DFT results

Calculations on PrFe4P12 (Im-3) with BEEF-vdW yield a mean atomic volume of 14 Å³/atom. Measurements on it find a volume of 14.03 Å³/atom (diffraction). Calculations on Tl6SI4 (P4/mnc) with LAK yield a mean atomic volume of 42 Å³/atom. As measured, it has a volume of 36.69 Å³/atom (293 K, diffraction). Calculations on Cr5B3 (I4/mcm) with revPBE+D3 yield a mean atomic volume of 9 Å³/atom. Experimentally, it has a volume of 9.18 Å³/atom (diffraction). Calculations on β-cadmium tellurite (Pnma) with r2SCAN0 yield a mean atomic volume of 15 Å³/atom. In experiments on it, the volume is 14.95 Å³/atom (293 K, diffraction). Calculations on half-Heusler LiCdP (F-43m) with r2SCAN0 yield a mean atomic volume of 19 Å³/atom. Calculations on PtSe2 (P-3m1) with LAK yield a mean atomic volume of 24 Å³/atom. Measurements on it find a volume of 20.18 Å³/atom (diffraction). With PBE0, we obtain for orthorhombic silicon disulfide a mean atomic volume of 32 Å³/atom. In experiments on it, the volume is 24.96 Å³/atom (diffraction). With LAK, we obtain for tetrahydroxydiboron (P21/c) a mean atomic volume of 9 Å³/atom. When it is measured, the volume is 8.98 Å³/atom (273 K, diffraction). With r2SCAN+D3, we obtain for alpha-magnesium antimonide a mean atomic volume of 26 Å³/atom. Measurements on it find a volume of 26.18 Å³/atom (diffraction). Calculations on iron aluminate (Fd-3m) with HSE06+D3 (remark: D3 may have made this false) yield a mean atomic volume of 9 Å³/atom. In experiments on it, the volume is 9.69 Å³/atom (diffraction). Calculations on BeAlSiO4(OH) (P21/c) with r2SCAN0 yield a mean atomic volume of 9 Å³/atom. Measurements on it find a volume of 8.67 Å³/atom (diffraction). With DFT-LDA, we obtain for thulium nickel borocarbide (I4/mmm) a mean atomic volume of 10 Å³/atom.